* AlLa2N3 [C2/c], neutral N vacancy (V_{N}), under nitrogen-rich conditions: r²SCAN defect formation enthalpy ΔH_f 3.64 eV
* Hg8NiTe12Zn3 [P1]: r2SCAN+rVV10 B_0 45 GPa
* BaN3W [P21/c], (100) surface: r²SCAN (remark: may be polar) surface energy γ 0.62 J/m^2
* Au3BaLi2 [Cmcm]: r2SCAN+rVV10 elastic shear modulus 20 GPa, modulus of elasticity 51 GPa
* Hg4CdGa2Te8 [I-4m2], neutral Hg vacancy: r2SCAN+rVV10 total magnetic moment change ΔM upon vacancy formation 0.00 Bohr magnetons
* InSiO3 [P-31m]: HSE ΔE_f -2.25 eV atom⁻¹
* Ni3O8SbZn2 [R-3m]: r²SCAN cell volume per atom 10.7 Å³ per atom
* 6H-Ba3Ir2O9Sm: r²SCAN (remark: 4f moments left out) magnetic moment 0.00 μB/atom
* Cd8Ge7MnP16 [I-4]: r2SCANh crystal density 4.55 g/cc, signed distance to the hull of all other phases (positive above) 45 meV/atom
* MoNb2O8 [P1], Ti-on-Nb substitution (Ti_{Nb}): the study of a defect (r2SCAN, along one configuration coordinate) full width at half-maximum (FWHM) of the defect-related PL band at room temperature 0.68 eV, Huang-Rhys factor of the defect 16.9
* AlAs16Be8Sn7 [I-4], (105) surface: r²SCAN surface energy γ 0.90 J/m^2
* N8Si5Sr2 [Cc]: HSE calculated smallest direct gap 4.85 eV, calculated E_g (with SOC) 4.55 eV; vs lab value: N8Si5Sr2 (Pmn21): optical gap = 4.4 eV (approximate, reflection spectrum); N8Si5Sr2 (orthorhombic, Pmn21): band gap = 4.68 eV (powder, diffuse reflection spectroscopy)
* Al6FeGe2 [P-62m]: r²SCAN cell volume per atom 15.8 Å³ per atom
* Ba(SCN)2 [C2/c]: r2SCAN+rVV10 crystal density 2.89 g/cc, signed distance to the hull of all other phases (positive above) 144 meV/atom, cohesive energy 5.37 eV atom⁻¹
* Cu3LuPt2 [P6/mmm], (11-20) surface: r2SCAN+rVV10 work function 4.41 eV
* Ba4InO [Cmcm]: rev-vdW-DF2 ΔE_f -1.06 eV atom⁻¹
* Ni3Sn-type La3Al [P63/mmc]: r²SCAN crystal elongation from the Wulff construction 1.11, equilibrium morphology flatness 1, percentage area of the main crystallographic form in the equilibrium habit 33 %, area-weighted mean surface energy from the Wulff construction 0.841 J/m^2, formation energy of a 5 nm nanoparticle -0.054 eV atom⁻¹, particle sphericity from the Wulff construction 0.95
* Ca2O6SbY [P21/c]: DD-r2SCANH with spin-orbit coupling bandgap difference (lowest direct − fundamental, DD-r2SCANH) 0.26 eV
* FeGe [C2/m], (100) surface: RPBE ΔE_O (RPBE) 0.13 eV, ΔE_C (RPBE) 2.62 eV, RPBE adsorption energy difference E_ads(C) − E_ads(O) 2.48 eV
* BeK2Se2 [Ibam]: r2SCAN+rVV10 B_0 29 GPa
* Hf3O8Zr [P-1]: HSE ΔE_f -3.63 eV atom⁻¹
* Ca3Ta4O12F2 [R-3m]: HSE calculated band gap E_g 5.09 eV
* Be3Pt5 [P4/mmm]: r²SCAN cell volume per atom 12.3 Å³ per atom
* ClSV [Pmmn]: HSE06+D3 calculated band gap E_g 1.74 eV
* zircon-type O4ScV, (100) surface: r2SCAN+rVV10 electron affinity χ from a semilocal functional 5.23 eV, semilocal IP 8.24 eV
* hexagonal GaMn3: r²SCAN elastic shear modulus 61 GPa, modulus of elasticity 148 GPa
* Mg4Se3Te [R3m]: r²SCAN elastic shear modulus 17 GPa, modulus of elasticity 44 GPa
* Cd15Cu32O64Zn [I-4]: r2SCAN+U magnetic moment 0.00 μB/atom
* Ba3Rh7B2 [R-3m]: r²SCAN B_0 113 GPa
* BF4In [Pnma]: G0W0 with spin-orbit coupling calculated band gap E_g 7.59 eV
* Cs8Ge8ScSe32Sm7 [P1]: HSEsol crystal density 5.10 g/cc, signed distance to the hull of all other phases (positive above) 6 meV/atom
* Bi3Br4LaO4 [C2/m], (001) surface, slab: large: the study of adsorption in HSE06+D4 (starting from r2SCAN+rVV10's structures) H2O adsorption energy (HSE06+D4) -0.53 eV